Simulation summary

According to DFT-PBEsol, monoclinic Sr2AlGeAs (No. 11) has an atomic volume of 28.7 Å³ per atom.
According to PET-OMat-S (machine-learned potential), monoclinic barium strontium tin sulfide Ba2Sr2SnS5 (No. 8) has an atomic volume of 29.9 Å³ per atom.
According to r2SCAN+rVV10, Co2PtAl3 (P2/m) has an atomic volume of 12.3 Å³ per atom.
Measurements on Rb2GeF6 (P-3m1) find a volume of 15.61 Å³/atom (diffraction). At the SevenNet-0 (machine-learned potential) level, Rb2GeF6 (P-3m1) shows an atomic volume of 17.0 Å³ per atom.
At the SevenNet-l3i5+D3(BJ) (machine-learned potential) level, monoclinic cesium rubidium palladium selenide CsRb3Pd2Se4 (No. 8) shows an atomic volume of 29.8 Å³ per atom.
According to MACE-MPA-0 (machine-learned potential), tetragonal YZrBi intermetallic (No. 129) has an atomic volume of 26.8 Å³ per atom.
As measured, PtSe2 (P-3m1) has a volume of 20.18 Å³/atom (diffraction). At the rev-vdW-DF2 level, sudovikovite (platinum diselenide) shows an atomic volume of 20.6 Å³ per atom.
At the PET-OMat-S+D3(BJ) (machine-learned potential) level, orthorhombic barium palladium sulfide BaPdS2 (No. 63) shows an atomic volume of 25.1 Å³ per atom.